Calculated properties

Formula  Symmetry  System  Theory  Remark  Result  observed
rock salt lanthanum monoselenide(001) surface  -  15.3 Å slab  PBE+SOC  -  near-Fermi-level density of states (DOS, window half-width ≈ 0.2 eV) 0.529 states/eV per atom  -
cesium chloride (CsCl)  -  film, in (001) orientation,, ca. 14 Å thick, outermost cesium exchanged for thallium  GGA-PBEsol  -  valence band maximum below the vacuum level 6.17 eV  -
ZrTiSeS5  Pm  -  PET-OMAD-S+D3(BJ) (machine-learned potential)  -  bulk modulus 50 GPa  -
Zn2PI  R3m, no. 160  -  GLLB-SC  -  calculated electronic band gap 1.77 eV  -
aluminum (Al)  Fm-3m, no. 225  (110) facet, 12.8 Å slab  PBEsol+D3(BJ)  doubtful: it includes the strain energy of another functional's geometry  E_surf 1.60 J/m²  Al (Fm-3m): mean surface energy = 0.98 J/m²
Mg2CdC3N6  C2/m, no. 12  -  GGA-PBEsol  -  longitudinal acoustic velocity (polycrystalline average) 6.403 km s⁻¹; aggregate shear-wave velocity VS 2.875 km s⁻¹; elastic-constant Debye temperature TD 427.1 K  -
Bi2Sb2Se3S3  Cm, no. 8  -  PET-MAD-S 1.6+D3(BJ) (machine-learned potential)  -  G_Hill 22.26 GPa; Young's modulus (Voigt–Reuss–Hill average) 55.88 GPa; highest Γ-point phonon frequency of the simulation cell 249.4 cm^-1  -
NbMo2(10-10) surface  P-3m1, no. 164  15.5 Å slab  WC  -  calculated electronic band gap 0.00 eV  -
RuPtAuCu  Pmm2, no. 25  -  GGA-PBE  -  near-Fermi-level density of states (DOS, window half-width ≈ 0.2 eV) 1.093 states/eV per atom; average band velocity magnitude at EF 2.460 10⁵ m/s; spin polarization near EF 9.45 %; largest on-site spin moment 0.486 μ_B  -
PtPdGeSi  P21/m  (010) surface, 7.2 Å film  GGA-PBEsol  -  WF 4.76 eV  -
lead sesquioxide (Pb2O3)  Cmcm, no. 63  (010) facet, 22.2 Å slab  GGA-PBEsol  -  valence band maximum below the vacuum level 5.27 eV  -
CaF2-type cobalt disilicide  -  neutral point defect Va_Si, Co-rich case, periodic cell with 48 atoms  GGA-PBE  doubtful  defect formation energy 1.58 eV  -
Zn4SO3  P-43m, no. 215  -  GGA-PBEsol  -  calculated widest DOS gap near the Fermi level EF 0.316 eV; calculated gap between the highest occupied and lowest unoccupied levels 0.316 eV  -
Ba2SrTi3O9  P-3m1, no. 164  -  rigid-ion Morse (force field)  -  bulk modulus 164 GPa  -
TiNbH4  R-3m, no. 166  point defect Zr_Ti, 1/4 substitution  GGA-PBEsol  -  near-Fermi-level density of states (DOS, window half-width ≈ 0.4 eV) 0.385 states/eV per atom  -
Fe2RuPb  Fm-3m, no. 225  -  GGA-PBEsol  -  net magnetic moment μ 1.48 Bohr magnetons per atom  -
WHfSTe3  -  point defect Ta_Hf in a sheet, 25% Ta doping  GGA-PBEsol  -  near-Fermi-level density of states (DOS, window half-width ≈ 0.4 eV) 0.524 states/eV per atom  -
orthorhombic tantalum(V) nitride  -  -  MACE-MPA-0 (machine-learned potential)  -  V/N 12.9 Å³ per atom  volume = 12.73 Å³/atom (diffraction)
WMoO6  P21/m, no. 11  point defect N_O (site 6 of 6), 4.17% N doping  rev-vdW-DF2  -  a 3.874 Å; b lattice parameter 3.739 Å; lattice parameter c 14.14 Å; ⟨d⟩ from the doped site to its 2 NNs 1.962 Å; ΔV_atom/V_atom 0.416 %  -
SnMgO2(100) surface  P4/nmm, no. 129  4.7 Å slab  GGA-PBE  -  E_surf 1.09 J/m²  -
PdNi2  P-3m1  Co substituting for Pd, 25% Co  GGA-PBEsol  -  a 2.558 Å; lattice parameter c 6.138 Å; ⟨d⟩ from the doped site to its 12 NNs 2.549 Å; ΔV_atom/V_atom -3.321 %  -
TaWCo6  P-6m2, no. 187  neutral point defect Ta_Co (site 2 of 2), calculated in a cell of 24 atoms  GGA-PBEsol  -  near-Fermi-level density of states (DOS, window half-width ≈ 0.4 eV) 0.899 states/eV per atom  -
VMoGe4(010) surface  P21/m, no. 11  5.2 Å slab  GGA-PBEsol  -  WF 4.62 eV  -
TiMoAl10  P312  neutral Al vacancy (site 3 of 5), 36-atom cell, from the pure elements  SCAN  doubtful: it includes the strain energy of another functional's geometry  defect formation energy 2.30 eV  -
K2Na3Br5  I4/mmm, no. 139  point defect Sr_K, 1/10 substitution  GGA-PBEsol  -  energy of substitution 0.55 eV  -
Ni3Fe(100) surface  I4/mmm, no. 139  3.5 Å slab  GGA-PBEsol  -  E_surf 2.70 J/m²  -
tetragonal indium monotelluride(101) surface  I4/mcm, no. 140  11.0 Å slab  DFT-LDA  -  E_vac − E_CBM 4.50 eV  -
CdHg4ZnSe3Te3  Cm, no. 8  -  SevenNet-l3i5 (machine-learned potential)  -  aggregate shear-wave velocity VS 1.316 km s⁻¹; elastic-constant Debye temperature TD 138.2 K  -
Be2Br3Cl  Cm  -  DFT-LDA  -  reciprocal of the direction-averaged inverse hole effective mass 3.290 m₀  -
Zn2SeTe  R3m, no. 160  neutral point defect Te_Se, 28-atom simulation cell, with respect to the elemental phases  MACE-MPA-0 (machine-learned potential)  -  defect formation energy 0.41 eV  -
stishovite (silica)  P42/mnm, no. 136  (100) facet, 8.4 Å slab  GGA-PBE  -  valence band maximum below the vacuum level 8.66 eV  SiO2 (amorphous): ionisation energy = 9.4 eV
CoCu3  Cmcm  (001) surface, 7.0 Å film  GGA-PBEsol  -  near-Fermi-level density of states (DOS, window half-width ≈ 0.2 eV) 0.864 states/eV per atom; spin polarization near EF -68.17 %; largest on-site spin moment 1.670 μ_B  -